Calculated properties

ordered In0.5Ga0.5N (space group #156), uniaxial [1-100] strain of -3% by GFN1-xTB (tight binding) (remark: without LO-TO splitting) → highest zone-center phonon frequency 471 cm⁻¹
Be3CS (space group #156) by PBE+D3(BJ) (remark: without LO-TO splitting) → highest zone-center phonon frequency 745 cm⁻¹
ordered AlP0.75As0.25 (space group #38) by GFN1-xTB (tight binding) (remark: without LO-TO splitting) → highest zone-center phonon frequency 384 cm⁻¹
RbLaS2 (space group #166) by PBEsol (remark: without LO-TO splitting) → highest zone-center phonon frequency 239 cm⁻¹
hexagonal diamond Si (space group #194), +2.4% biaxial strain parallel to (0001) by SCC-DFTB (tight binding) (remark: without LO-TO splitting) → highest zone-center phonon frequency 499 cm⁻¹ [experiment: unstrained Si (4-layer polytype, P63/mmc): highest zone-centre phonon = 516 cm⁻¹ (powder, Raman at room temperature)]
ordered Sc0.8In0.2N (space group #139) by PET-MAD-S 1.6+D3(BJ) (machine-learned potential) (remark: without LO-TO splitting) → highest zone-center phonon frequency 643 cm⁻¹
GaBAs2 (space group #160) by PET-MAD-S 1.6 (machine-learned potential) (remark: without LO-TO splitting) → highest zone-center phonon frequency 634 cm⁻¹
cubic LaH3, uniaxial [110] strain of -1% by revPBE (remark: without LO-TO splitting) → highest zone-center phonon frequency 943 cm⁻¹
LaYO3 (space group P3m1), +2.4% uniaxial strain along [1-100] by PBE (remark: without LO-TO splitting) → highest zone-center phonon frequency 479 cm⁻¹
TiTaC2 (space group #59), uniaxial [100] strain of +2.4% by PBEsol (remark: without LO-TO splitting) → highest zone-center phonon frequency 657 cm⁻¹
TiMoGe (space group R3m) by SevenNet-0 (machine-learned potential) (remark: without LO-TO splitting) → highest zone-center phonon frequency 296 cm⁻¹
AuIn5S8 (space group F-43m) by PET-MAD-S 1.6 (machine-learned potential) (remark: without LO-TO splitting) → highest zone-center phonon frequency 361 cm⁻¹